Computed values

trigonal Ga8P4As3Sb (P3m1); HSE06; computed minimum vertical band gap 0.456 eV
monoclinic In5Ga3P4As4 (Cm), (010) biaxial strain, ε∥ = +1.5%, ε⊥ = 0; B3LYP; computed minimum vertical band gap 1.024 eV
monoclinic Ba2SrWO6 (C2/m); HSE06; computed minimum vertical band gap 4.476 eV
YAlCO (R-3m), -0.8% uniaxial strain along [11-20]; r2SCAN; computed minimum vertical band gap 1.404 eV
LaAlSe2 (Cm), at 3 GPa; PBEsol (remark: doubtful: the gap is so narrow that the bands may be crossed or inverted); computed minimum vertical band gap 0.498 eV
BaSr2Sc2O6 (I4/mmm); evGW0@r2SCAN; computed minimum vertical band gap 3.393 eV
LuAsO4 (I41/amd); DD-PBE0; computed minimum vertical band gap 6.886 eV; median optical transition energy E_med 13.19 eV
monoclinic Na5AgAs2S8 (Pm); M06-2X; computed minimum vertical band gap 5.299 eV
tetragonal Ba4BiTe2I (I4/mmm); HSE06; computed minimum vertical band gap 1.152 eV; directional harmonic mean hole mass ⟨1/mh*⟩⁻¹ 0.376 mₑ
orthorhombic Se (C2221), ε_[010] = -2%, uniaxial; HSE06+D3(BJ); computed minimum vertical band gap 2.089 eV; directional harmonic mean hole mass ⟨1/mh*⟩⁻¹ 0.817 mₑ [measured: unstrained Se (P3221): smallest direct gap 1.95 eV (at an unstated temperature); unstrained Se (trigonal, P3121): hole mass 1.4 m_e (density-of-states)]
cubic AgBaCoH6 (F-43m); rSCAN; computed minimum vertical band gap 2.372 eV
monoclinic Mg3ZnSe3Te (Pm); HSE06; computed minimum vertical band gap 2.865 eV
trigonal RbLiMoO4 (P31c); RS-DDH; computed minimum vertical band gap 8.110 eV
C18H10Cl2O2S2 (P-1); GW (G₀W₀@HSE06); computed minimum vertical band gap 3.246 eV [measured: optical gap 2.08 eV (295 K, optical spectroscopy)]
trigonal Ca3Sc3Ge2TaO14 (P321); TM; computed minimum vertical band gap 4.223 eV
tetragonal AgInSiSe4 (I-4); r2SCAN-L; computed minimum vertical band gap 1.569 eV
tetragonal Sr2ScTaO6 (P4/mmm); PBEsol0; computed minimum vertical band gap 3.496 eV
monoclinic MgSc2Se2S2 (C2); HSE06; computed minimum vertical band gap 3.256 eV; directional harmonic mean hole mass ⟨1/mh*⟩⁻¹ 2.114 mₑ
AlGa4NP4 (R3m); r2SCAN+D4; computed minimum vertical band gap 0.565 eV
tetragonal Fe4TiSi3 (P4/mmm), +2% equibiaxial strain in (001); HSE06; computed minimum vertical band gap 1.028 eV
CaV2O6 (C2/m); MS0; computed minimum vertical band gap 3.292 eV
monoclinic C4H9N (P21/c), sheared by +6.75% between the [100] and [010] axes; HSE06+D3 (remark: doubtful: the cell may not be fully relaxed); computed minimum vertical band gap 5.596 eV; directional harmonic mean hole mass ⟨1/mh*⟩⁻¹ 3.320 mₑ
monoclinic RuO4 (C2/c); evGW0@r2SCAN; computed minimum vertical band gap 5.273 eV
RbCaSbCl6 (P312); HSE06; computed minimum vertical band gap 4.466 eV; G_Hill 4.98 GPa; E_Hill 13.21 GPa; single-crystal elastic constant C11 26.68 GPa; single-crystal elastic constant C12 16.21 GPa; single-crystal elastic constant C13 8.58 GPa
V2O5 (Pnma); PBEsol; computed minimum vertical band gap 2.120 eV [measured: V2O5 (Pmmn): smallest direct gap 2.3 eV (powder, diffuse reflectance)]
rhombohedral Cs3K2AuBi2 (R-3m), sheared by +3.6% between the [0001] and [11-20] axes; HSE06; computed minimum vertical band gap 1.358 eV
CsY2TlS4 (P-6m2), on the lattice of CsY2TlSe4; PBEsol; computed minimum vertical band gap 2.397 eV
monoclinic Ag4Al3GaTe8 (Cm), ε_[001] = -4.5%, uniaxial; TASK; computed minimum vertical band gap 0.398 eV
monoclinic Cs2CaMg2Te4 (C2/m); r2SCAN; computed minimum vertical band gap 2.763 eV
rhombohedral SbInF6 (R-3), -1.5% equibiaxial strain in (0001); HSE06 (remark: doubtful: it relaxed to a cell whose proportions differ from the given one's by over 8%); computed minimum vertical band gap 4.813 eV; directional harmonic mean hole mass ⟨1/mh*⟩⁻¹ 1.155 mₑ; ΔE vs. the undeformed cell 1.411 meV per atom; average in-plane normal stress (+ tensile, − compressive) -0.206 GPa
tetragonal SrCuSF (P4/nmm), ε_[001] = -2.4%, uniaxial; HSE06; computed minimum vertical band gap 2.903 eV; median optical transition energy E_med 7.732 eV; ΔE vs. the undeformed cell 2.315 meV per atom; uniaxial normal stress (compression negative) -1.580 GPa [measured: unstrained SrCuSF (P4/nmm): band gap 3.1 eV]
orthorhombic Mg2AsN3 (Cmc21), sheared by +2.25% between the [100] and [001] axes; LAK; computed minimum vertical band gap 3.834 eV